DFT results

| Formula | Symmetry | Case | experiment | Functional | Remark | Result |
|---|---|---|---|---|---|---|
| V4Nb2MoWTe16 | Amm2 | - | - | BEEF-vdW | doubtful: it includes the strain energy of another functional's geometry | formation enthalpy -0.27 eV atom⁻¹ |
| PdTe | Fm-3m | +1.5% (001) biaxial strain, out-of-plane dimension fixed | - | r2SCAN | - | average nearest-neighbor distance 2.785 angstrom; shortest bond length from Pd to its first coordination sphere 2.785 angstrom; first-shell Pd bond distance (max.) 2.827 angstrom |
| Rb3SbF6 | R3 | +2% biaxial strain in the (0001) plane | - | SevenNet-l3i5 (machine-learned potential) | - | energy relative to the unstrained structure 2.777 meV atom⁻¹; half-trace of the in-plane stress tensor (compression negative) 1.003 GPa |
| MgMoO4 | I41/a | - | MgMoO4 (C2/m): optical gap = 4.97 eV (the energy at which the edge's Urbach tails converge, from 100 to 500 K, by optical absorption, on a single crystal) | DD-r2SCANH | - | computed lowest direct band-gap energy E_dir 4.558 eV |
| NaPb4Ta3O12 | Im-3m | - | - | PBEsol | - | elastic stiffness constant C44 57.42 GPa; Hill-averaged Poisson ratio 0.290; longitudinal wave velocity of the polycrystalline aggregate 4.986 km/s; transverse acoustic velocity vT in polycrystalline form 2.712 km/s; Debye temperature ΘD from the average sound velocity 378.8 K |
| B6P3BiSb2 | P3m1 | - | - | r2SCAN | - | formation enthalpy 0.20 eV atom⁻¹ |
| La4AgO7 | C2/m | - | - | SevenNet-0 (machine-learned potential) | without LO-TO splitting | highest optical phonon frequency at Γ 497 cm^-1 |
| Pt7Al | Fm-3m | under uniaxial strain of +2% in the [111] direction | - | PBEsol | - | mean atomic volume 14.9 Å^3/atom |
| InCu3Se2 | C2/m | - | - | MACE-MPA-0 (machine-learned potential) | - | mean atomic volume 19.9 Å^3/atom |
| ScCoTiSi2 | C2/m | - | - | PBEsol | - | formation enthalpy -0.86 eV atom⁻¹ |
| Rh4AuCd3 | P4/mmm | - | - | PBEsol | - | mean atomic volume 15.9 Å^3/atom |
| PtCo2PdNi4 | Pmmm | +1% strain along [100], no Poisson relaxation | - | r2SCAN | doubtful: the cells may be in different spin or electronic states, so their differences needn't come from the stated change | net spin moment 0.98 μ_B/atom |
| Sr2ZrNbO6 | Fm-3m | - | - | RPA@r2SCAN | - | formation enthalpy -3.24 eV atom⁻¹ |
| In4Ga2P5As | P3m1 | - | - | evGW0@r2SCAN | - | computed band gap 1.00 eV |
| Fe3Co4Si | P4/mmm | - | - | r2SCAN | - | mean atomic volume 11.2 Å^3/atom |
| CdSnZn2Te4 | C2 | - | - | SevenNet-l3i5 (machine-learned potential) | - | mean atomic volume 34.9 Å^3/atom |
| ZnS | P63mc | under uniaxial strain of +2.4% in the [11-20] direction | unstrained ZnS (cubic, F-43m): band gap = 3.68 eV (298 K) | r2SCAN | - | computed lowest direct band-gap energy E_dir 2.623 eV |
| Co3Pd | Pmmn | at the lattice parameters of Co3Ni | - | PBEsol | - | average nearest-neighbor distance 2.387 angstrom; ⟨d⟩ from the Pd site to its 12 NNs 2.459 angstrom |
| chalcopyrite LiGaSe2 | - | - | band gap = 3.4 eV (powder, optical band gap) | HSE06 | - | computed lowest direct band-gap energy E_dir 3.188 eV; orientationally averaged effective hole mass (harmonic average) 0.475 m₀ |
| Sc2Al3P3S3 | Pmm2 | - | - | PBEsol | - | formation enthalpy -0.99 eV atom⁻¹ |
| 2H-MoTe2 | P63/mmc | - | band gap = 1.0 eV (2H, bulk, indirect) | HSE06 | - | computed band gap 1.19 eV |
| Li3GdSb2 | P-3m1 | at the lattice parameters of Li3AcSb2 | - | r2SCAN | - | largest local spin magnetic moment μ_spin 6.801 μB |
| RhSn2 | I4/mcm | - | - | AM05 | - | DOS within ~0.2 eV of EF 0.405 states/eV per atom |
| CoCu2 | P-3m1 | - | - | PET-OMat-S (machine-learned potential) | - | formation enthalpy 0.10 eV atom⁻¹ |